Cr4In [I4/m]
functional: PBEsol
density of states within about 0.2 eV of the Fermi level: 0.823 states/eV per atom
shear modulus (Hill average): 82.73 GPa
Young's modulus (Hill average): 219.9 GPa
elastic constant C11: 300.7 GPa
elastic constant C12: 185.6 GPa
elastic constant C13: 146.4 GPa

CuAl [P6/mmm], on the lattice of NiAl
functional: HSE06
density of states within about 0.2 eV of the Fermi level: 0.241 states/eV per atom

Co3NiAl4 [Im-3m, no. 229]
functional: HSE06
density of states within about 0.2 eV of the Fermi level: 0.252 states/eV per atom
spin polarisation near the Fermi level: -2.69 %
largest spin moment on one atom: 1.279 μB

AgPdP [F-43m, no. 216]
functional: PBEsol
density of states within about 0.2 eV of the Fermi level: 0.531 states/eV per atom
mean Fermi velocity: 7.377 10⁵ m/s
shear modulus (Hill average): 36.06 GPa
Young's modulus (Hill average): 99.50 GPa
elastic constant C11: 194.5 GPa
elastic constant C12: 109.2 GPa

Hf2GaBi3 [P-4m2], -4.5% biaxial strain in the (001) plane
functional: HSE06
density of states within about 0.2 eV of the Fermi level: 0.293 states/eV per atom
energy relative to the unstrained cell: 66.29 meV/atom
mean in-plane stress, positive in tension: -10.77 GPa

AuB [I4/mmm, no. 139]
functional: LDA (VWN)
density of states within about 0.2 eV of the Fermi level: 0.262 states/eV per atom
mean Fermi velocity: 10.15 10⁵ m/s

K2TiTaO6 [Fm-3m, no. 225]
functional: MS2
density of states within about 0.2 eV of the Fermi level: 0.470 states/eV per atom

SrZnIn2Sn [I4mm, no. 107]
functional: HSE06
density of states within about 0.2 eV of the Fermi level: 0.232 states/eV per atom

NbFeCoSi [F-43m, no. 216]
functional: vdW-DF-cx
density of states within about 0.2 eV of the Fermi level: 0.327 states/eV per atom
mean Fermi velocity: 2.489 10⁵ m/s
spin polarisation near the Fermi level: 85.60 %
largest spin moment on one atom: 1.095 μB

Ca2Rh [Fm-3m, no. 225]
functional: mBEEF
density of states within about 0.2 eV of the Fermi level: 0.788 states/eV per atom
mean Fermi velocity: 3.995 10⁵ m/s

Sr2Co2GaGe [P4mm, no. 99], keeping the Sr2Ir2GaGe lattice
functional: r2SCAN
density of states within about 0.2 eV of the Fermi level: 0.665 states/eV per atom
spin polarisation near the Fermi level: 7.54 %
largest spin moment on one atom: 0.805 μB

IrAgIn2 [Pmmm, no. 47]
functional: r2SCAN
density of states within about 0.2 eV of the Fermi level: 0.321 states/eV per atom
mean Fermi velocity: 8.367 10⁵ m/s
Drude plasma energy (mean over directions): 5.999 eV
resistivity times mean free path, ρλ (mean over directions): 12.47 10⁻¹⁶ Ω m²

Ta2Si3C4Ge [I-4m2], -3% biaxial strain in the (110) plane
functional: PBEsol
density of states within about 0.2 eV of the Fermi level: 0.524 states/eV per atom
mean in-plane stress, positive in tension: -6.917 GPa

MnGe (manganese monogermanide) [P213, no. 198], pressure: 5 GPa
functional: r2SCAN
density of states within about 0.2 eV of the Fermi level: 0.438 states/eV per atom
spin polarisation near the Fermi level: -10.03 %
largest spin moment on one atom: 2.609 μB
experiment: MnGe (P213): ordered moment = 1.81 μB (for Mn, in a model of a helix of constant moment, at 1.8 K, by neutron diffraction, on a powder)

HfMnAu4 [P4/mmm, no. 123], pressure: 8 GPa
functional: vdW-DF
density of states within about 0.2 eV of the Fermi level: 0.426 states/eV per atom
spin polarisation near the Fermi level: 11.30 %
largest spin moment on one atom: 4.030 μB

Sc2BiSe [R-3m, no. 166]
functional: rev-vdW-DF2
density of states within about 0.2 eV of the Fermi level: 0.553 states/eV per atom
mean Fermi velocity: 4.164 10⁵ m/s
shear modulus (Hill average): 40.38 GPa
Young's modulus (Hill average): 101.7 GPa
elastic constant C11: 117.1 GPa
elastic constant C12: 36.65 GPa

GaAlO2 [R-3m], -1.2% uniaxial strain along [1-100]
functional: r2SCAN+D4
density of states within about 0.2 eV of the Fermi level: 0.007 states/eV per atom

Cr2ZnB [P63/mmc]
functional: HSE06
density of states within about 0.2 eV of the Fermi level: 0.565 states/eV per atom
shear modulus (Hill average): 108.3 GPa
Young's modulus (Hill average): 269.4 GPa
elastic constant C11: 326.2 GPa
elastic constant C12: 99.91 GPa
elastic constant C13: 119.2 GPa

eta-AuSn4 [Ccce, no. 68], [001] axis strained uniaxially by +1.6%
functional: PBEsol+D3(BJ)
density of states within about 0.2 eV of the Fermi level: 0.429 states/eV per atom
energy relative to the unstrained cell: 1.389 meV/atom
uniaxial stress, positive in tension: 1.183 GPa

YPd2Ge2 [I4/mmm, no. 139], [100] axis strained uniaxially by +1%
functional: vdW-DF3-opt1
density of states within about 0.2 eV of the Fermi level: 0.507 states/eV per atom

Ti2AlSi [P4/mmm, no. 123]
functional: HSE12
density of states within about 0.2 eV of the Fermi level: 0.384 states/eV per atom
mean Fermi velocity: 6.629 10⁵ m/s
shear modulus (Hill average): 96.65 GPa
Young's modulus (Hill average): 236.6 GPa
elastic constant C11: 224.4 GPa
elastic constant C12: 122.2 GPa

MgLuZn [P-62m, no. 189]
functional: r2SCAN+SOC
density of states within about 0.2 eV of the Fermi level: 0.587 states/eV per atom

TaMo2W3 [P4/mmm, no. 123], keeping the TaNb2W3 lattice
functional: SCAN
density of states within about 0.2 eV of the Fermi level: 0.422 states/eV per atom

Ti2NiGa [P4/mmm, no. 123]
functional: HSE06
density of states within about 0.2 eV of the Fermi level: 0.665 states/eV per atom
mean Fermi velocity: 2.801 10⁵ m/s
elastic constant C11: 133.3 GPa
elastic constant C12: 174.1 GPa
elastic constant C13: 121.3 GPa
elastic constant C33: 212.7 GPa